- Ca4IrGa12 (Im-3m): r2SCAN heat of formation -0.43 eV per atom
- monoclinic ordered Cs₀.₅Rb₀.₅CO₂ (P2₁/c, No. 14): r2SCAN+rVV10 shear modulus of elasticity 10 GPa, Young's modulus of elasticity 27 GPa
- Cs12Ag5BiCuV5Te24 (P1): r2SCAN+rVV10 heat of formation -0.72 eV per atom
- tetragonal strontium scandium ruthenium germanide (SrSc₂RuGe) (P4/nmm, No. 129): r2SCAN density ρ 5.08 g/cc, signed distance to the hull of all other phases (positive above) -61 meV/atom, E_coh per atom 4.75 eV per atom, N(EF) 0.04 per eV per atom
- monoclinic yttrium manganese gallium oxide (Y₁₁MnGa₂₀O₄₈) (C2, No. 5): r2SCANh (remark: the magnetic order is undecided) largest atom-resolved magnetic moment 3.49 μ_B, volume magnetization μ0M 0.05 T
- monoclinic intermetallic WPt₃ (C2/m, No. 12): r2SCAN density ρ 20.99 g/cc, E_coh per atom 6.56 eV per atom, N(EF) 0.53 per eV per atom
- MnAl2Si (P4/nmm): r2SCAN heat of formation -0.14 eV per atom
- orthorhombic yttrium indium aluminum oxide (YInAl₂O₆) (Pmn2₁, No. 31): r2SCAN heat of formation -3.07 eV per atom
- monoclinic ordered Rb₀.₅Na₀.₂₅Li₀.₂₅YbI₃ (C2/m, No. 12): r2SCAN+rVV10, for its lowest face γs 0.08 J/m², E_vac − E_VBM for this surface 3.83 eV
- monoclinic Ta₂VO₃(AsO₄)₃(101̄) (Cc, No. 9): HSE06, with the vacuum from r2SCAN+rVV10 EA (HSE06, most stable surface) 6.42 eV
- orthorhombic Ca₈Sb₂Te₅ (Cmcm, No. 63): r2SCAN+rVV10 heat of formation -1.63 eV per atom
- trigonal gallium hafnium nitride (GaHfN₂) (P3m1, No. 156): r2SCAN density ρ 9.53 g/cc, signed distance to the hull of all other phases (positive above) 436 meV/atom, E_coh per atom 5.57 eV per atom, N(EF) 0.41 per eV per atom
- tetragonal MnGe₂O₆ (P4₂/mnm, No. 136): r2SCAN+U largest atom-resolved magnetic moment 2.60 μ_B, volume magnetization μ0M 0.42 T, ferromagnetic stabilization energy relative to the lowest competing magnetic order 1 meV per magnetic atom
- monoclinic neodymium thorium ruthenium oxide (Nd₇ThRu₈O₂₄) (Pm, No. 6): r2SCAN K0 201 GPa
- antiperovskite La3InN (Pm-3m): r2SCAN volume per atom 27.2 Å³/atom; vs lab value: volume 26.96 Å³/atom (diffraction)
- monoclinic NiAsP (Cc, No. 9), neutral vacancy on the Ni sublattice (VNi): r2SCAN ΔM_tot per vacancy 0.00 μ_B